When ordered Ga0.5Al0.5Sb (P3m1, #156) ((10-10) plane strained biaxially by -1.5%) is calculated with PBEsol, the c is 20.91 Å, the density is 4.996 g/cm^3, the nearest-neighbor distance averaged over all atoms is 2.629 Å, the distance from gallium to the closest atom in its first coordination shell is 2.617 Å, the maximum distance from Ga to its first-shell neighbors is 2.650 Å and the out-of-plane strain normal to (10-10) is 1.014 %.
We ran PBE on ordered Sc0.5In0.5N (P-6m2, #187) (ε = +3.6% along [0001], all other strain components zero) and found that its strain energy is 10.43 meV per atom and its uniaxial stress (+ tensile, − compressive) is 6.292 GPa.
We ran PBEsol on HgZnO2 (P3m1) and found that its enthalpy of formation is -0.80 eV per atom.
We ran RPBE on CdZnSe2 (R3m) (+3% biaxial strain in the (0001) plane) and found that its mean atomic volume is 28.9 A^3/atom.
When 2H-silicon carbide (wurtzite starting geometry) is calculated with SevenNet-l3i5 (machine-learned potential), the mean atomic volume is 10.5 A^3/atom. In experiments on SiC (P63mc), the volume is 10.34 Å³/atom (diffraction).
When Co2NiAg (Pmm2, #25) is calculated with PBEsol, the net spin moment is 0.98 μB per atom.
We ran r²SCAN on Ta3W2C5 (R-3m, #166) (6 GPa) and found that its mean atomic volume is 10.7 A^3/atom.
When CuP2SbSe6 (C2, #5) is calculated with PBE+D3(BJ), the mean atomic volume is 23.8 A^3/atom.
When Fe2PtNi9 (P4/mmm, #123) is calculated with EAM (force field), the modulus of rigidity (Hill average) is 70.76 GPa, the VRH Young's modulus is 187.2 GPa, the elastic modulus C11 is 228.1 GPa, the elastic modulus C12 is 150.4 GPa, the elastic modulus C13 is 154.3 GPa and the elastic modulus C33 is 211.7 GPa.
When Cd7HgTe8 (Cm) is calculated with SevenNet-0 (machine-learned potential), the mean atomic volume is 36.5 A^3/atom.
When Hf5N5O2 (C2/m, #12) (-1% [010] uniaxial strain) is calculated with r²SCAN, the N(E) within ~0.4 eV of EF is 0.097 states/eV per atom, the strain energy is 2.001 meV per atom and the uniaxial stress (+ tensile, − compressive) is -5.430 GPa.
When Ti2Ga6C (Fm-3m, #225) is calculated with LDA (remark: doubtful: it includes the strain energy of another functional's geometry), the enthalpy of formation is 0.24 eV per atom.
We ran TPSS on a two-dimensional (2D) nanosheet of ordered WS1.5Se0.5 (biaxially strained in plane by +3%) (remark: doubtful) and found that its conduction band minimum below the vacuum level is 4.00 eV.
When tungsten dioxide (P6_3/mmc, #194) is calculated with rVV10 (remark: without LO-TO splitting), the top zone-centre optical mode is 695 1/cm.
When hexagonal zinc sulfide is calculated with PBEsol, the incompressibility is 80 GPa. In experiments on ZnS (P63mc), the bulk modulus is 76 GPa (single crystal).
We ran HSE06 on ScPb2TaO6 (Pmm2, #25) and found that its theoretical bandgap energy is 3.53 eV.